DFT results

Calculations on GaCa₃AsO₃ (space group P6₃/mmc, hexagonal) with BLYP yield a CBM effective mass of 0.15 m_0.
Calculations on Ag₂PdY₃ (space group P4/mmm, tetragonal) (at a pressure of 1.5 GPa) with HSE06 yield a DOS near EF (about ±0.2 eV) of 0.637 states/eV per atom.
With r2SCAN, we obtain for CuBa₂O₂Se (space group P4/mmm, tetragonal) an a-axis lattice constant of 4.017 angstrom, a unit-cell edge length c of 7.484 angstrom, a volumetric mass density of 6.176 g/cc, a mean nearest-neighbour distance of 2.484 angstrom and an average distance from Ba to its 4 nearest neighbors of 2.733 angstrom.
Calculations on WKCsO₂F₄ (space group Cm, monoclinic) (under biaxial strain of +3% in the (001) plane, other dimensions fixed) with r2SCAN (remark: without LO-TO splitting) yield a maximum zone-center phonon frequency (no LO-TO splitting) of 885 cm^-1.
Calculations on Bi2S2Te (space group C2/m) (+0.75% uniaxial strain along [100]) with HSE06+D3(BJ) yield a mean atomic volume of 27 Å³ per atom.
Calculations on SrGe₄O₉ (space group C2, monoclinic) with vdW-DF3-opt1 yield a computed band gap Eg of 3.0 eV.
With r2SCAN, we obtain for Cd₃Be₂Se₅ (space group R3m, rhombohedral) (keeping the Be₂Zn₃Se₅ lattice) a lowest zone-centre optic mode frequency (negative when imaginary) of -35.76 cm^-1.
With r2SCAN, we obtain for ordered GaP₀.₂₅As₀.₇₅ (space group P4̄3m, cubic) a mean atomic volume of 22 Å³ per atom.
With HSE06, we obtain for Ba₄Te₃O (space group Pm3̄m, cubic) a computed direct band gap of 1.847 eV, a harmonic average of the effective mass of holes over crystal directions of 1.234 m_0, a modulus of rigidity (Hill average) of 19.95 GPa, a Hill-averaged Young's modulus of 49.88 GPa, a C11 of 76.46 GPa and a C12 of 11.69 GPa.
Calculations on AlInZnZr (space group Pmmm, orthorhombic) with MS-B86bl yield a mean atomic volume of 18 Å³ per atom.
Calculations on Sr4SbTe2Cl (space group I4/mmm) (+2.4% biaxial strain in the (100) plane) with HSE06 yield a computed direct band gap of 1.901 eV.
With GFN1-xTB (tight binding), we obtain for rutile (TiO₂) a mean atomic volume of 9 Å³ per atom. In the lab, it shows a volume of 10.38 Å³/atom (diffraction).
With r2SCAN, we obtain for L12 Cu₃Pd (space group Pm3̄m, cubic) an a-axis lattice constant of 3.672 angstrom, a volumetric mass density of 9.963 g/cc, a mean nearest-neighbour distance of 2.596 angstrom, a shortest Cu–neighbor distance in the first coordination shell of 2.596 angstrom and a first-shell Cu bond distance (max.) of 2.596 angstrom. In the lab, it shows a = 3.65 Å (L1_2).
With r2SCAN, we obtain for PdIrSi (space group F4̄3m, cubic) an intrinsic resistivity at 300 K of 4 μΩ·cm.
With OFR2, we obtain for Si₂GeC (space group P4̄m2, tetragonal) (remark: doubtful: the cell and its end members may not have kept one structure) a ΔH_mix relative to SiC (F4̄3m) and SiGe (F4̄3m) of 409.4 meV/atom.
With PBEsol, we obtain for In₂Se₅ (space group I4/m, tetragonal) a formation energy from the elements of -0.3 eV/atom.
Calculations on ordered MgS₀.₂₅Se₀.₅Te₀.₂₅ (space group Pmm2, orthorhombic) with PBEsol yield a computed direct band gap of 1.907 eV.
Calculations on AgPt (space group P3̄m1, trigonal) with PBEsol yield a DOS near EF (about ±0.2 eV) of 0.693 states/eV per atom, a ⟨vF⟩ of 5.261 10⁵ m/s, a free-carrier plasma energy averaged over all directions of 6.584 eV, a ħω_p,ab of 7.097 eV, an unscreened plasma frequency along c of 5.416 eV and an orientationally averaged ρλ figure of merit of 8.547 10⁻¹⁶ Ω m².
With r2SCAN, we obtain for ordered LiAl₀.₅In₀.₅Se₀.₅S₁.₅ (space group P1, triclinic) a mean atomic volume of 22 Å³ per atom.
With RPA@r²SCAN, we obtain for In₄PdNi₃ (space group Im3̄m, cubic) a formation energy from the elements of -0.2 eV/atom.
With PBEsol, we obtain for YLaPS (space group R3m, rhombohedral) a mean atomic volume of 23 Å³ per atom.
Calculations on ordered Mg₀.₂₅Cd₀.₂₅Zn₀.₅S (space group P3m1, trigonal) with r²SCAN+D3(BJ) yield a formation energy from the elements of -1.1 eV/atom.
Calculations on Mo₃TeS₂Se₃ (space group Cm, monoclinic) with r²SCAN+rVV10 yield a formation energy from the elements of -0.8 eV/atom.
Calculations on ordered Cd₀.₅Hg₀.₅S₀.₅Te₀.₅ (space group Pmm2, orthorhombic) ((001)-plane biaxial strain: -0.8%) with r²SCAN+rVV10 yield a mean atomic volume of 30 Å³ per atom.